* SnCdAg2Te4 (I-4, no. 82): r2SCAN+rVV10 average volume per atom 33.4 Å³ per atom
* GaMnSi (P4/nmm, no. 129): r²SCAN average volume per atom 14.1 Å³ per atom
* VTiO3 (R3c, no. 161): r²SCAN average volume per atom 10.2 Å³ per atom
* In2FeMn (P4/mmm, no. 123): r²SCAN average volume per atom 17.4 Å³ per atom
* Hf4Al4C7 (P-3m1): r²SCAN average volume per atom 12.0 Å³ per atom
* TcYI (R-3m, no. 166): r²SCAN average volume per atom 29.9 Å³ per atom
* TaAuS2 (P-6m2, no. 187): r²SCAN average volume per atom 18.6 Å³ per atom
* AlIn3Rh4 (P4/mmm, no. 123): r²SCAN average volume per atom 15.7 Å³ per atom
* Ga6Fe6Y (Immm, no. 71): r²SCAN average volume per atom 14.2 Å³ per atom
* Sb4SiS8 (F-43m, no. 216): r2SCAN+rVV10 average volume per atom 25.4 Å³ per atom
* Heusler Rh2MnSn (Fm-3m): r²SCAN average volume per atom 15.3 Å³ per atom [expt.: volume = 15.20 Å³/atom (diffraction)]
* Li4AgF5 (R-3m): r²SCAN average volume per atom 9.1 Å³ per atom
* Al5Rh4Fe (P4/mmm, no. 123): r²SCAN average volume per atom 12.8 Å³ per atom
* Mn5O8 (C2/m, no. 12): r2SCAN+U average volume per atom 10.5 Å³ per atom [expt.: volume = 10.42 Å³/atom (diffraction)]
* TiAl3-type Ni3Ta: r²SCAN average volume per atom 12.0 Å³ per atom [expt.: volume = 12.26 Å³/atom (diffraction)]
* Zr5AlSn3 (P63/mcm): r²SCAN average volume per atom 21.5 Å³ per atom [expt.: volume = 21.16 Å³/atom (diffraction)]
* Dy6LiS8 (Fm-3m, no. 225): r²SCAN average volume per atom 21.9 Å³ per atom
* CuRbTe (P4/nmm, no. 129): r2SCAN+rVV10 average volume per atom 28.5 Å³ per atom
* rock-salt MgSe: r2SCAN+rVV10 average volume per atom 20.3 Å³ per atom
* Ga5Ni3Sc2 (Cmc2_1, no. 36): r²SCAN average volume per atom 14.9 Å³ per atom
* GaPt6Nb (Fm-3m, no. 225): r²SCAN average volume per atom 15.3 Å³ per atom
* rock-salt PaC: r²SCAN average volume per atom 16.4 Å³ per atom
* LuAs3O9 (Cc, no. 9): r2SCAN+rVV10 average volume per atom 15.2 Å³ per atom
* L10-ordered GaMn: r²SCAN average volume per atom 14.1 Å³ per atom